Computed values

TaNbC2 (P-6m2), +0.8% biaxial strain in the (0001) plane by PET-OMat-S (machine-learned potential) → V/N 13.5 A^3/atom
ordered Ge0.25Si0.75O2 (#5) by SevenNet-0 (machine-learned potential) → V/N 15.4 A^3/atom
WMoP2I2 (Pmc21) by optB88-vdW → V/N 23.8 A^3/atom
Mg2CrMoO8 (Amm2) by LDA+U → V/N 12.1 A^3/atom
CoNaO2 (#164) by PBEsol → V/N 9.4 A^3/atom
calcite-type MgCO3 by PBE+D3 → V/N 9.7 A^3/atom; vs observed: volume = 9.32 Å³/atom (diffraction)
ordered W0.25Mo0.75S2 (#44) by PET-OMat-S+D3(BJ) (machine-learned potential) → V/N 17.5 A^3/atom
ordered Zr0.5Ti0.5Ge (#59) by MACE-MPA-0 (machine-learned potential) → V/N 17.7 A^3/atom
ordered InP0.5As0.5 (#115), (110) plane strained biaxially by -0.8% by PBEsol → V/N 26.4 A^3/atom
Al3As2Sb (#156) by PBEsol → V/N 25.0 A^3/atom
Mn2Y3Si3 (#63) by PBE → V/N 19.3 A^3/atom
Ga3InAs2Sb2 (#156) by r2SCAN → V/N 27.3 A^3/atom
Ge2HfTiO6 (#107) by PBEsol → V/N 12.8 A^3/atom
AlCu2Ir (#160) by optB88-vdW → V/N 13.3 A^3/atom
Zn8S2Se3Te3 (#6) by PBEsol → V/N 23.5 A^3/atom
In2MgSe4 (#122) by LDA → V/N 25.1 A^3/atom
GeSi2 (#12) by GFN1-xTB (tight binding) → V/N 22.7 A^3/atom
Ni7PdSi8 (#8) by GFN1-xTB (tight binding) (remark: doubtful: it relaxed to a cell whose proportions differ from the given one's by over 8%) → V/N 14.2 A^3/atom
Pd3PtSi4 (#6), (010) plane strained biaxially by +2.4% by PBE → V/N 15.3 A^3/atom
W3ZrS4Se4 (P-6m2), -1.2% biaxial strain in the (0001) plane by PBE+D3(BJ) → V/N 19.1 A^3/atom
Hg3Ca3As2P (#174) by PET-OMat-S (machine-learned potential) → V/N 24.1 A^3/atom
In2Ga2AlP5 (Cm) by PET-OMat-S (machine-learned potential) → V/N 22.9 A^3/atom
Sn4Ge3C (#215) by GFN1-xTB (tight binding) → V/N 24.1 A^3/atom
Rb2SiF6 (#225), uniaxial strain ∥ [111]: -0.5% by PBEsol → V/N 16.5 A^3/atom
HfSc2BaO6 (#123) by CHGNet 0.3.0 (machine-learned potential) → V/N 13.0 A^3/atom
W2Hf2CaS6 (#123) by PBEsol → V/N 19.0 A^3/atom
Ga3As2Sb (#156) by PBE → V/N 25.8 A^3/atom
Ge5Sn (#119) by PBEsol → V/N 24.7 A^3/atom
rhombohedral TiBaO3 (#160) by MACE-MPA-0 (machine-learned potential) → V/N 13.5 A^3/atom; vs observed: volume = 12.83 Å³/atom (diffraction)
Ag2MnLa (#123) by PET-OMat-S (machine-learned potential) → V/N 21.8 A^3/atom
CoMnP (#62) by PBE → V/N 11.3 A^3/atom; vs observed: volume = 11.68 Å³/atom (diffraction)
GaN (#187) by vdW-DF-C09 (remark: doubtful: it relaxed to a cell whose proportions differ from the given one's by over 8%) → V/N 12.9 A^3/atom; vs observed: GaN (P63mc): volume = 11.52 Å³/atom (diffraction)